Computed values

Compound & Space group & Case & Method & Remark & ΔEf [eV per atom] & experimental value \\
\hline
HfCo₂ & #227 & - & vdW-DF2 & - & -0.3 & formation enthalpy = -118 kJ/mol (by direct synthesis calorimetry) \\
Ta₂NbVC₄ & #187 & SL with (m, n) = (2, 2) & DFT-PBE & - & -0.2 & - \\
Al2SbBi & P-4m2 & - & MACE-MPA-0 (machine-learned potential) & - & 0.0 & - \\
Fe2CoPt3Rh2 & Pmm2 & - & SevenNet-0 (machine-learned potential) & - & -0.1 & - \\
BaTaO₃ & #221 & - & DFT-PBEsol & - & -3.0 & - \\
Ti₄CN & #119 & - & DFT-PBE & doubtful: it includes the strain energy of another functional's geometry & -1.0 & - \\
ordered Mg₀.₂₅Cd₀.₂₅Zn₀.₅S & #156 & SL with (m, n) = (2, 2) & DFT-PBE & doubtful: it includes the strain energy of another functional's geometry & -0.9 & - \\
ordered TiMo₀.₅W₀.₅Se₄ & #187 & SL with (m, n) = (2, 2) & r²SCAN+D3(BJ) & - & -0.9 & - \\
WSiC2 & P63mc & - & DFT-PBEsol & - & 0.3 & - \\
NiCuIn & #156 & - & DFT (r2SCAN) & doubtful: it includes the strain energy of another functional's geometry & 0.3 & - \\
ordered In₀.₅Ga₀.₅P₀.₅Sb₀.₂₅As₀.₂₅ & #25 & SL with (m, n) = (2, 2) & MACE-MPA-0 (machine-learned potential) & - & -0.2 & - \\
ordered AlSb₀.₅As₀.₅ & #26 & SL with (m, n) = (1, 1) & PET-OMat-S (machine-learned potential) & - & -0.3 & - \\
HfSi₂C₃ & #186 & - & PET-OMat-S (machine-learned potential) & - & -0.1 & - \\
LaScNb₂O₈ & #82 & - & DFT-PBEsol & - & -3.2 & - \\
GaAlSb2 & Cm & - & DFT-PBE & doubtful: it includes the strain energy of another functional's geometry & -0.2 & - \\
NiRuSi₄ & #129 & SL with (m, n) = (2, 2) & PET-OMat-S (machine-learned potential) & - & -0.3 & - \\
LaPd2GaSb & P4/nmm & 1 + 1 superlattice & rVV10 & doubtful: it includes the strain energy of another functional's geometry & -0.8 & - \\
Co₂AgPd & #187 & SL with (m, n) = (3, 3) & PET-OMat-S (machine-learned potential) & - & 0.3 & - \\
ordered ZnSe₀.₅Te₀.₅ & #156 & - & PET-OMat-S (machine-learned potential) & - & -0.6 & - \\
ordered TlAlS₀.₅Se₁.₅ & #156 & - & PET-OMAD-S+D3(BJ) (machine-learned potential) & - & -0.4 & - \\
ordered Hf₀.₅Zr₁.₅CN & #25 & SL with (m, n) = (2, 2) & DFT-PBEsol & - & -1.5 & - \\
ordered PbS₀.₅Se₀.₂₅Te₀.₂₅ & #6 & - & TPSS & doubtful: it includes the strain energy of another functional's geometry & -0.5 & - \\
Al2VSbO8 & P3m1 & 1 + 1 superlattice & MS2 & doubtful: it includes the strain energy of another functional's geometry & -2.4 & - \\
In2GaAlSb4 & Pm & - & PBE+D3(BJ) & doubtful: it includes the strain energy of another functional's geometry & 0.0 & - \\
cubic perovskite barium zirconate & - & - & DFT-PBE & - & -3.3 & formation enthalpy = -1780 kJ/mol, or -3.68 eV/atom (cubic perovskite, powder, 298.15 K, emf third-law analysis combined with binary oxide data) \\
CoNiSi2Ge2 & R3m & 2 + 2 superlattice & MACE-MPA-0 (machine-learned potential) & - & -0.3 & - \\
Ni2MnFe & P-6m2 & 1 + 1 superlattice & DFT-PBEsol & - & 0.0 & - \\
HfTiSiGe & Pmma & 2 + 2 superlattice & vdW-DF2 & doubtful: it relaxed to a cell whose proportions differ from the given one's by over 8% & -0.2 & - \\
Ta3Nb3C2N4 & Pmm2 & 2 + 2 superlattice & DFT (LDA) & - & -1.3 & - \\
LaLuTa₂O₈ & #5 & SL with (m, n) = (1, 1) & DFT-PBE & - & -3.3 & - \\
CoRuO3 & R3c & - & DFT-PBE & not the ground state & -0.8 & - \\
InGaNAs & Pm & 1 + 1 superlattice & DFT (LDA) & - & -0.1 & - \\